Calculated properties

compound, space group, case, functional, remark, result, experiment
IrPt₂Ag intermetallic, "Pmmm, #47", -, PBEsol, -, formation energy from the elements 0.1 eV atom⁻¹, -
SrLa2PbO6, R-3, -, LDA, -, m_e* 0.58 m0, -
hafnium titanium tin oxide (HfTiSnO₆), "P312, #149", -, r2SCAN, -, calculated band gap 2.6 eV, -
FeNbF6, Fm-3m, -1% biaxial strain in the (001) plane, PET-OMat-S (machine-learned potential), -, volume per atom 17 Å³ per atom, unstrained FeNbF6 (R-3): volume = 14.85 Å³/atom (diffraction)
sodium yttrium bismuth oxide (NaYBi₂O₆), "R3, #146", -, HSE06, -, volume per atom 15 Å³ per atom, -
Ti₄InC₂Se, "P6̄m2, #187", -, SevenNet-l3i5 (machine-learned potential), -, elastic stiffness constant C44 58.69 GPa; Hill-averaged Poisson ratio 0.291; longitudinal wave velocity of the polycrystalline aggregate 6.269 km/s; isotropic aggregate V_S 3.406 km/s; elastic Debye temperature θ_D 464.3 K, -
In4Al2P3Sb3, P3m1, +1.6% uniaxial strain along [11-20], sX-LDA, -, calculated band gap 0.0 eV, -
MgCd2C3N6, C2/m, -, PBE0, doubtful: it includes the strain energy of another functional's geometry, energy relative to the composition-weighted average of MgCN₂ and CdCN₂ in their R3̄m forms 4.194 meV/atom, -